Computed values

Formula, Symmetry, Case, Functional, Remark, Result, experiment
marcasite-type FeP2, Pnnm, -, DFT (PBEsol), doubtful, hole effective mass (harmonic mean over directions) 3.288 m_0, -
MgZnO2, P4/mmm, "+2.4% biaxial strain in the (001) plane, other dimensions held", DFT (PBEsol), -, hole effective mass (harmonic mean over directions) 0.752 m_0; energy difference ΔE with respect to the unstrained lattice 10.90 meV per atom; mean in-plane stress (negative in compression) 8.309 GPa, -
cubic cesium calcium tribromide, -, -, GLLB-SC, doubtful, hole effective mass (harmonic mean over directions) 1.478 m_0, -
3C-carborundum, F-43m, +1% uniaxial strain along [110], r2SCAN meta-GGA, -, hole effective mass (harmonic mean over directions) 0.473 m_0; energy difference ΔE with respect to the unstrained lattice 1.214 meV per atom; uniaxial stress (tension positive) 4.746 GPa, "unstrained SiC (3C, F-43m): hole mass 0.45 m_e"
rock-salt rubidium fluoride, Fm-3m, -, DFT (PBEsol), doubtful, hole effective mass (harmonic mean over directions) 2.735 m_0, -
tetragonal Cd2SSe, P-4m2, -, DFT (PBE), -, hole effective mass (harmonic mean over directions) 0.209 m_0, -
C, Fd-3m, -, GLLB-SC, -, hole effective mass (harmonic mean over directions) 0.339 m_0, "hole mass 1.1 m_e (diamond, 300 K)"
w-boron nitride, P63mc, "+1.6% biaxial strain in the (11-20) plane, other dimensions held", mBJ, -, hole effective mass (harmonic mean over directions) 0.709 m_0, -
cubic BAs, F-43m, -2.4% biaxial strain in the (001) plane, DFT (PBEsol), -, hole effective mass (harmonic mean over directions) 0.226 m_0; Voigt–Reuss–Hill shear modulus 134.1 GPa; isotropic Young's modulus in the Voigt–Reuss–Hill (VRH) scheme 315.6 GPa; energy difference ΔE with respect to the unstrained lattice 16.30 meV per atom; mean in-plane stress (negative in compression) -8.190 GPa, "unstrained BAs (cubic, F-43m): shear modulus 128 GPa, Young's modulus 388 GPa (single crystal)"
In2AlPAs2, I-4m2, on the lattice of In2GaPAs2, DFT (PBEsol), -, hole effective mass (harmonic mean over directions) 0.109 m_0, -
B3 beryllium telluride, -, "+1% uniaxial strain along [111], other dimensions held", PBE+D3(BJ), -, hole effective mass (harmonic mean over directions) 0.270 m_0, -
tetragonal BaCu2Se2, I4/mmm, -1% biaxial strain in the (001) plane, r2SCAN meta-GGA, doubtful, hole effective mass (harmonic mean over directions) 0.356 m_0, -
β-gallium mononitride, -, -, DFT (PBE), -, hole effective mass (harmonic mean over directions) 0.361 m_0, "GaN (wurtzite, P63mc): hole mass 0.8 m_e"
trigonal AlHSiSr, P3m1, -, rev-vdW-DF2, -, hole effective mass (harmonic mean over directions) 0.906 m_0, -
scheelite-type strontium tungsten oxide, -, -, r²SCAN+rVV10, -, hole effective mass (harmonic mean over directions) 2.451 m_0, -
ScInN2, R-3m, -, optB86b-vdW, -, hole effective mass (harmonic mean over directions) 0.418 m_0, -
Li8Te3S, Pm-3m, -, r²SCAN+D3(BJ), -, hole effective mass (harmonic mean over directions) 0.523 m_0, -
tetragonal barium triselenide, P-421m, -, SCAN, -, hole effective mass (harmonic mean over directions) 0.959 m_0, -
Au2S, Pn-3m, at 2 GPa, rSCAN, -, hole effective mass (harmonic mean over directions) 0.453 m_0, -
B3P2Sb, I-4m2, -, PW91+SOC, -, hole effective mass (harmonic mean over directions) 0.272 m_0, -
wurtzite zinc monosulfide, P63mc, -3% biaxial strain in the (11-20) plane, DFT-LDA, -, hole effective mass (harmonic mean over directions) 0.432 m_0, "unstrained ZnS (P63mc): hole mass 1.4 m_e (along c, top)"
zinc-blende aluminum monophosphide, -, -, TPSS, -, hole effective mass (harmonic mean over directions) 0.364 m_0, -
cristobalite-type boron orthophosphate, I-4, +3% biaxial strain in the (100) plane, DFT (PBEsol), -, hole effective mass (harmonic mean over directions) 3.866 m_0; Voigt–Reuss–Hill shear modulus 59.80 GPa; isotropic Young's modulus in the Voigt–Reuss–Hill (VRH) scheme 126.3 GPa; energy difference ΔE with respect to the unstrained lattice 11.03 meV per atom; mean in-plane stress (negative in compression) 5.528 GPa, -
tetragonal germanium disulphide, I-42d, on the lattice of GeSe2, DFT (PBE), -, hole effective mass (harmonic mean over directions) 2.024 m_0, -